CuYSe2 in P3m1, H(i)^0, 36-atom cell
functional: HSE06
computed widest gap near the Fermi level: 1.174 eV
net spin moment of the cell: 1 μB
largest spin moment on one atom: 0.254 μB

AuAg3Ca2Ge2S4Se4 in P2
functional: TM
remark: doubtful: it includes the strain energy of another functional's geometry
energy of formation: -0.62 eV per atom

PtNi2B in Cmcm, (010) surface, 8.3 Å film
functional: r2SCAN+rVV10
surface energy: 2.36 J/m²

Hg2CdS3 in Cc, Se(S) (site 3 of 3), 1 in 18
functional: HSE06
computed widest gap near the Fermi level: 0.880 eV
computed gap between filled and empty levels: 0.880 eV

CaPtSi in Pnma, (010) surface, 6.5 Å film
functional: HSE06
computed band gap: 0.00 eV

Ga7Te10 in R32
functional: r2SCAN
energy of formation: -0.41 eV per atom
expt.: formation enthalpy -958 kJ/mol (relying on a tabulated enthalpy of Ga₂Te₃, at 298 K, by the electromotive force method)

Zn4NiSc in Pmma, Hf(Sc), 1 in 4
functional: WC
remark: doubtful: it includes the strain energy of another functional's geometry
substitution energy: 0.35 eV

dititanium carbide, (100) film, about 10 Å thick, with Cr for the outermost Ti
functional: PBEsol
mean distance to the nearest neighbour: 2.055 Å
height between the outermost atoms: 8.540 Å
distance from a replaced site to the nearest atom of the rest of the film: 1.939 Å

MnYSiN in P4/nmm
functional: r2SCAN
net moment: 0.41 μB per atom

Al2MoTi(100) slab in Imm2, 12.2 Å film
functional: HSE06
computed band gap: 0.00 eV

RbCl2F(110) slab in P4/mmm, 11.2 Å film
functional: HSE06
mean distance to the nearest neighbour: 2.327 Å
distance between the film's outermost nuclei: 8.702 Å
shortest distance between two atoms: 2.029 Å

Rh7Nb3(100) slab in C2/m, 6.9 Å film
functional: r2SCAN+D3(BJ)-ATM
density of states within about 0.2 eV of the Fermi level: 0.717 states/eV per atom

MnV2Ti in Immm
functional: SevenNet-0 (machine-learned potential)
remark: doubtful: it relaxed to a cell whose proportions differ from the given one's by over 8%
energy of formation: -0.10 eV per atom

BaSr2RhO5 in Immm, (100) surface, 3.8 Å film
functional: PBEsol+DMFT
computed band gap: 0.39 eV

CoRu in R-3m, Ag(Ru) (next to 6 Co and 6 Ru), 25% Ag
functional: GAM
density of states within about 0.4 eV of the Fermi level: 1.248 states/eV per atom
spin polarisation near the Fermi level: -34.42 %
net spin moment of the cell: 8.226 μB
largest spin moment on one atom: 1.933 μB

Hg3SSe2 in Cmc2_1
functional: Stillinger-Weber (force field)
shear modulus (Hill average): 20.47 GPa
Young's modulus (Hill average): 54.82 GPa
Poisson's ratio (Hill average): 0.339
longitudinal speed of sound in a polycrystal: 3.222 km/s
transverse speed of sound in a polycrystal: 1.591 km/s
elastic Debye temperature: 177.1 K